Crystal & Space group & Case & Theory & Mean atomic volume [A^3/atom] & experimental value \\
\hline
Cs4CdAs2 & R-3m & - & vdW-DF3-opt2 & 47 & - \\
scandium tin nitride (ScSnN) & P$\bar{6}$m2 & pressurized to 10 GPa & PET-OMat-S (machine-learned potential) & 16 & - \\
YCu2Ga2 & P4/nmm & - & PBEsol & 16 & - \\
Sc-Zr-Pd compound Sc$_3$ZrPd$_2$ & P4/mmm & - & SOGGA11 & 21 & - \\
Ta5CoSi2 & P-4m2 & - & r2SCAN & 16 & - \\
BrF$_2$I$_3$Rb$_2$ & I4mm & - & r2SCAN & 34 & - \\
Ga4SbAs3 & Cm & -1.5% uniaxial strain along [001] & PBEsol & 24 & - \\
NbF5 & P4/n & - & vdW-DF & 14 & NbF5 (C2/m): volume = 14.72 Å³/atom (diffraction) \\
wurtzite mercury selenide & - & - & PBEsol & 29 & HgSe (F-43m): volume = 28.07 Å³/atom (diffraction) \\
lithium sulfide (LiS$_8$) & Cm & pressurized to 1.5 GPa & PBEsol & 20 & - \\
ordered Hf$_{0.25}$Zr$_{0.75}$Se$_3$ & Cm & under uniaxial strain of -3% in the [010] direction & r²SCAN+D3(BJ) & 23 & - \\
BaCuO6I & P-31c & - & PBEsol & 15 & - \\
indium gallium aluminum arsenide (InGa$_4$AlAs$_6$) & Pmm2 & - & GFN1-xTB (tight binding) & 24 & - \\
Ge$_3$Ni$_2$Pt$_2$Si & Pm & - & r2SCAN & 15 & - \\
SrMg5Bi4 & P-3m1 & - & SevenNet-l3i5 (machine-learned potential) & 31 & - \\
silver germanide (Ag$_3$Ge) & Pm$\bar{3}$m & - & HSE06 & 18 & - \\
La-Ag-Au compound La$_4$Ag$_3$Au & P4/mmm & pressurized to 4 GPa & MACE-MPA-0 (machine-learned potential) & 26 & - \\
AlN$_4$PZn$_2$ & I$\bar{4}$ & - & optB88-vdW & 11 & - \\
TiMnFe2Ir2Al2 & Fmm2 & - & PET-OMat-S (machine-learned potential) & 13 & - \\
Ag-Au-Al compound Ag$_4$Au$_4$Al & Cm & ε$_{biax}$ = +2% in the (001) plane & r2SCAN & 17 & - \\
YTa3O9 & Pnma & - & PBEsol & 12 & - \\
L10 AuCu & P4/mmm & under uniaxial strain of +0.8% in the [110] direction & PET-MAD-S 1.6 (machine-learned potential) & 15 & unstrained AuCu (P4/mmm): volume = 14.39 Å³/atom (diffraction) \\
AlGa$_2$N$_2$Sb & P6$_3$mc & pressurized to 1 GPa & r²SCAN+D3(BJ) & 16 & - \\
KAl6 & Pm-3m & - & HSE06 & 35 & - \\